Sr-doped rutile TiO₂ with 1 Sr replacing Ti and 1 O vacancy per 8 formula units, most stable of the configurations tested, unstressed, monoclinic Cm, axes as in ideal rutile with a ≤ b by DFT-PBEsol (remark: not checked against measurements; undoped rutile TiO2 comes out much too soft; includes local shifts around the defects) -> mean polar displacement of Ti along a 0.014 Å, mean polar displacement of Ti along b 0.014 Å, mean polar displacement of Ti along c 0.011 Å, ionic polarization from formal charges 3.4 μC/cm²
β-gallium sesquioxide (space group No. 12), substitutional As on the O site, As off-center from the threefold O site adjoining two tetrahedrally coordinated Ga, charge state -1, at 1×10²⁰ defects cm⁻³, excluding scattering by free carriers by HSE06 (partly with r2SCAN force constants) + T-matrix and Boltzmann transport (remark: the same calculation in r2SCAN missed its lab check on dopants that give free carriers; the defect's scattering is probably a little low; the longest shear waves are probably too slow) -> mean phonon-defect scattering rate (1 THz) 1.8 ns⁻¹
α-aluminum(III) oxide (space group No. 167), H interstitial, charge +1, C1 symmetry, local vibrational mode: the 2nd highest of 3, a bend or wag of H across its bond to O by DFT-r2SCAN -> isotope shift of the harmonic wavenumber (D in place of the defect's H) -346.2 cm-1, harmonic H/D wavenumber ratio (D in place of the defect's H) 1.365
low-density amorphous structure of InGaZnO₄ at 5.24 grams per cubic centimetre, Zn atom (bonded to 4 O at 1.89 to 2.10 Å), no defects, quench #1 by r2SCAN with semicore states (remark: such values missed their lab check; a learned potential made the glass) -> quadrupole coupling C_Q of ⁶⁷Zn -27.8 MHz
substitutional Al at a lattice site 0.7 Å below the stepped Rh(211) surface by r2SCAN+rVV10 on rescaled rev-vdW-DF2 geometries (remark: the same calculation in rev-vdW-DF2 missed its lab check on pure metals; the slab may have a lower magnetic state) -> substitution energy (Al taken from solid Al, Rh returned to solid Rh) -2.43 eV, segregation energy (from the like site 4.5 Å deep, negative if this site is favored) -0.68 eV
In-Ga-Zn oxide (amorphous, 1:1:4 metal atomic ratio), Ga atom (bonded to 4 O; 3.91 Å from the defect) at interstitial H (charge -1; as a hydroxyl; nearest metals Zn at 2.4 Å, Zn at 2.6 Å, Zn at 2.6 Å, Ga at 2.7 Å and In at 2.7 Å) by DFT-r2SCAN (remark: such values missed their lab check; a learned potential made the glass; the structure isn't a minimum in HSE06; it may ionize in a larger cell; metals trap two of the electrons, and in HSE06 such forms are almost never as stable as charge +1; the sign means little, as η is near 1) -> quadrupole coupling C_Q of ⁷¹Ga 10.1 MHz, field-gradient asymmetry η 0.94
Ru (space group P63/mmc), free-standing 0.7 nm thick (10-10) film, 6 atomic layers, both faces Ru-terminated and cut 0.78 Å above the next layer, with 8.7 Cl atoms/nm² adsorbed in an ordered layer on the top face, 300 K, current along [1-210] by PBEsol on rescaled r2SCAN geometries (remark: not checked against measurements; functionals differ widely on its moments; the adsorbed atoms are so close that they probably repel and overlap) -> ballistic conductance per width 12.9 G₀/nm, ballistic conductance per cross-sectional area 1.43 ×10¹⁵ S/m², ratio to the bulk's ballistic conductance per area 0.971, ratio to the bulk's conductivity (at the same constant relaxation time) 0.579, ratio to the clean film's ballistic conductance (along the same crystal direction) 0.759
CHC(O)O* dissociation to CC(O)O* + H* at the (321) surface of molybdenum by rev-vdW-DF2 (remark: not checked against measurements) -> reaction energy (each species adsorbed separately) -0.53 eV
wurtzite Al₀.₈₃Sc₀.₁₇N doped with 2.08% Gd on the cation sites, unstressed, one Al₃₉Sc₈GdN₄₈ SQS, uniform polarity inversion across the flat-layer hexagonal state by DFT (LDA) (remark: not checked against measurements) -> switching barrier 117.1 meV per formula unit, energy of the reversed state relative to the start, with the dopants left in place 1.4 meV per formula unit
Sc5Ge3 (space group P63/mcm), r2SCAN structure by LAK + Boltzmann transport with a constant mean free path (remark: the same calculation in r2SCAN missed its lab check) -> apparent carrier density from the size of the mean Hall coefficient at 295 K 0.944 ×10²² cm⁻³, Hall mobility at 295 K per nm of mean free path 1.91 cm²/(V s)
gaseous Ta(SiCl3)Cl4, name: tetrachloro(trichlorosilyl)tantalum by ωB97M-V//ωB97X-D3(BJ) (remark: not checked against measurements) -> vertical ionization energy 9.66 eV, adiabatic ionization energy (the cation is rearranged) 8.13 eV, vertical electron affinity 2.41 eV, adiabatic electron affinity (the anion is rearranged) 3.07 eV, anion vertical detachment energy (the anion is rearranged) 3.62 eV
the gas-phase dissociation Rh(EtCp)(CO)⁺ → Rh(EtCp) + CO⁺ by ωB97M-V//ωB97X-D3(BJ) (remark: not checked against measurements) -> dissociation energy at 0 K 9.46 eV
cubic lutetium dihydride, geometry optimized at the r²SCAN level by HSE06 + Boltzmann transport with a constant mean free path (remark: the same calculation in r2SCAN missed its lab check) -> ordinary weak-field Hall coefficient at 295 K (negative if electron-like) 0.130 ×10⁻¹⁰ m³/C
Si₀.₅Ge₀.₅(100)-(2×1) with the dangling bond of each dimer atom saturated by one H, reaction SiH4 → SiH3* + H* (opening one of the surface's Si-Ge bonds), A = 1.22 nm², P = 10 Pa by transition-state theory on optB88-vdW//r2SCAN+rVV10 (remark: r2SCAN+rVV10 missed its lab check on sticking probabilities; one random arrangement of the alloy; with estimated vibrations) -> log10 of the net rate per site in s⁻¹, ignoring competing reactions (150 °C) -17.6, log10 of the net rate per site in s⁻¹, ignoring competing reactions (250 °C) -13.7, log10 of the net rate per site in s⁻¹, ignoring competing reactions (350 °C) -11.0, log10 of the net rate per site in s⁻¹, ignoring competing reactions (450 °C) -9.4
bare Cu₂O(111) surface, ligand transfer O* + SOCl2 → O-SOCl* + Cl*, which hands Cl to a top Cu atom (originally bonded to 1 O), 1.24 nm² supercell by r2SCAN+rVV10 (remark: the saddle covers only a later part of the step; the saddle may be that of another motion) -> Cl-Cu distance at the transition state (a bond that the reaction forms) 2.09 Å, S-O distance at the transition state (a bond that the reaction forms) 2.04 Å, S-Cl distance at the transition state (a bond that the reaction breaks) 3.96 Å, lower bound on the transition state's imaginary frequency 282 cm-1
reaction SiF₃I* → SiF₃* + I* on NbSi₂(101̄2) by non-spin-polarized r2SCAN+rVV10//rev-vdW-DF2 (remark: the same calculation in rev-vdW-DF2 missed its lab check; these minima needn't be the lowest) -> forward barrier from the local minimum just before the transition state 0.173 eV, reverse barrier from the local minimum just after the transition state 1.425 eV
perovskite (SrTiO₃)_4 containing 1 substitutional Zr at Ti positions, P1 film in (001) orientation, epitaxial strain η = +2%, pseudocubic axes chosen so that a ≤ b, one domain, lattice vectors held fixed, T = 0 K by DFT-PBEsol (remark: the same calculation in r2SCAN+rVV10 missed its lab check; for one orientation of the dopants; seems to include a switch that may be irreversible; the cell is polar, so this may be a frozen ferroelectric's response; omits the quantum motion that keeps real SrTiO3 non-polar) -> permittivity between fields of ±1 MV/cm (normal to the film) 172, polarization induced by 1 MV/cm (normal to the film, in the stiffer sense) 4.73 μC/cm², energy density stored at 1 MV/cm (normal to the film, in the stiffer sense) 2.20 J/cm³
a-SiO₂ with a surface OH coverage of 4.1 per nm², reaction [C5H13O2Si]* + Mo(PhEt)2 → [C5H13O2Si]Mo(PhEt)* + PhEt (Mo(PhEt)2 = bis(ethylbenzene)molybdenum) at a full inhibitor layer of trimethoxy(propyl)silane (bound by Si(nPr)(OMe)3 + H* → SiC5H13O2* + CH4O; 2.8 per nm²), surface cell area 1.45 nm² by rev-vdW-DF2//r2SCAN+rVV10 (remark: not checked against measurements; one patch of a glass that a learned potential made; the slab has a lower form) -> reaction energy (from the separated reactants to the separated products) 1.94 eV
gaseous Ir(SiH3)Cl2 by ωB97M-V//ωB97X-D3(BJ) -> ground-state spin multiplicity 3
α-AlF₃(011̄2) at the pentacoordinated surface site, reaction Al* + 3 F* + 2 HI(g) → Al vacancy + AlFI2(g) + 2 HF(g) at a top Al atom (originally bonded to 5 F), 1.92 nm² supercell by RPBE//r2SCAN+rVV10 (remark: r2SCAN+rVV10 missed its lab check on which materials etch) -> overall reaction energy per atom removed 3.79 eV
shorted capacitor of wurtzite Al0.67Sc0.33N (0001) on Pt(111) and under Ti-ended TiN(111), 8 cation planes thick, ordered alloy with zigzag chains of the rarer cation, fcc Pt and rock-salt TiN strained to fit the film, abrupt single-domain model, polarized away from the top interface by r2SCAN+rVV10 (remark: not checked against measurements) -> mean out-of-plane polar cation-anion offset in the bulk 0.50 Å
clean tungsten (110) surface, tricarbonyl(cycloheptatriene)molybdenum adsorbed on a full inhibitor layer of bis(dimethylamino)dimethylsilane (bound by SiMe2(NMe2)2 → SiC4H12N* + C2H6N*; 1.3 per nm²), A = 1.48 nm², P = 10 Pa by transition-state theory on rev-vdW-DF2//r2SCAN+rVV10 (remark: not checked against measurements; it binds more strongly between the inhibitors; with estimated vibrations) -> log10 of the equilibrium fractional coverage by the intact molecule, ignoring reactions (250 °C) -10.0
Al(N(CH₃)₂)Br* → AlBr* + N(CH₃)₂* on the Al-terminated γ-TiAl(110) surface by harmonic transition-state theory on rev-vdW-DF2 (remark: this method missed its lab check on barriers) -> log10 of the forward rate constant in s⁻¹ (200 °C) 3.8, log10 of the forward rate constant in s⁻¹ (300 °C) 5.5, log10 of the forward rate constant in s⁻¹ (400 °C) 6.6, log10 of the backward rate constant in s⁻¹ (300 °C, per site at unit coverages) 8.9
rock salt ZnO, relaxed lattice, no epitaxial constraint by r2SCAN+rVV10 -> volume per cation site 19.24 Å³
isolated tungsten adatom on an unsupported 2H-WSe₂ monolayer by DFT-HSE06 (remark: the same atoms are lower as another defect; not checked against measurements) -> formation energy when neutral (from bcc W) 6.54 eV, formation energy when neutral (W-rich) 6.54 eV, formation energy when neutral (Se-rich) 8.48 eV
gas-phase ion-pair formation e⁻ + HCOOMe → CH3OCO⁺ + H⁻ + e⁻, parent molecule: methyl formate by CCSD(T)//ωB97X-D3(BJ) (remark: not checked against measurements) -> thermochemical threshold energy at 0 K 10.86 eV
aluminium nitride (space group No. 186), periodically ordered alloy containing 1 Y_Al per 2 Al lattice sites, wurtzite phase, neutral AlYN₂ cell with P3m1 symmetry, Y ordered in complete (0001) layers, under uniaxial tensile stress along [0001] by HSE06 on r2SCAN geometries (remark: on a coarse k-mesh that may miss the band edges) -> band gap (from the highest filled to the lowest empty level, so zero if the guest adds carriers, at r2SCAN's highest stress) 2.27 eV
3C-SiC (space group F-43m), interstitial Cu, charge +1, no free-carrier scattering, 1e20 defects/cm³ by PBEsol (partly with r2SCAN force constants) + T-matrix and Boltzmann transport (remark: the same calculation in r2SCAN missed its lab check on dopants that give free carriers; the defect's scattering is probably a little low; may not be converged in the phonon mesh) -> lattice thermal conductivity at 200 K 285 W/(m K), lattice thermal conductivity at 400 K 160 W/(m K), lattice thermal conductivity at 600 K 114 W/(m K)
Li2CuSn (space group F-43m) by DFT-PBEsol -> lattice constant a 6.211 Å [lab value: a = 6.282 Å (powder X-ray diffraction)]
OH adsorbed on aminated monoclinic HfO2(001), with 3.8 bridging NH2 and 3.8 bridging OH per nm², 0.95 intact molecules per nm² by r2SCAN+rVV10 (remark: the surface is metastable, as it has a lower form) -> shortest bond from adsorbate O to surface Hf 2.11 Å, largest change in O-H bond length on adsorption -0.008 Å
diamond-cubic Ge (space group Fd-3m), Li on Ge's site, charge -1, 2 unpaired electrons, no free-carrier scattering by r2SCAN + T-matrix and Boltzmann transport (remark: this method missed its lab check on dopants that give free carriers; leaves out scattering by the defect's spin or reorientation; rough, as its electronic state depends on the k-points; rough, as an atom is too loosely held to be harmonic) -> lattice thermal conductivity at 300 K (1e17 defects/cm³) 60.1 W/(m K), lattice thermal conductivity at 300 K (1e18 defects/cm³) 58.1 W/(m K), lattice thermal conductivity at 300 K (1e19 defects/cm³) 47.0 W/(m K), lattice thermal conductivity at 300 K (1e20 defects/cm³) 23.9 W/(m K)
β-trisilicon tetranitride, Ag interstitial, total magnetic moment 0 μB for q = -1 and 1 μB for q = -2 by DFT-HSE06 (remark: one charge is never the lowest (negative U); such values missed their lab check) -> relaxation energy (charge -1, from the geometry of charge -2) 1.44 eV, Huang Rhys factor (charge -1, from the geometry of charge -2) 35, effective phonon energy (charge -1, along the -1/-2 configuration coordinate) 37 meV, effective phonon energy (charge -2, along the -1/-2 configuration coordinate) 45 meV, emission width at 0 K (hole capture at charge -2) 0.43 eV